Within DFT (PBEsol), CuSiP₂ (space group I4̄2d) (remark: without LO-TO splitting) is found to have an ω_max(Γ) of 459 1/cm.
Within HSE06 hybrid DFT, Na₂GeMoN₄ (space group I4̄) (remark: without LO-TO splitting) is found to have an ω_max(Γ) of 1009 1/cm.
Measurements on Si0.5Ge0.5 (diamond-type random alloy, Fd-3m) find a highest zone-centre phonon of 490 cm⁻¹ (film, 300 K, Raman scattering). zinc-blende Si₀.₅Ge₀.₅ (+3.6% shear strain between [001] and [110]) was studied in PET-MAD-S 1.6 (machine-learned potential) (remark: without LO-TO splitting), where its ω_max(Γ) equals 418 1/cm.
RbCO₃ (space group R3̄c) was studied in PET-OMat-S (machine-learned potential) (remark: without LO-TO splitting), where its ω_max(Γ) equals 1369 1/cm.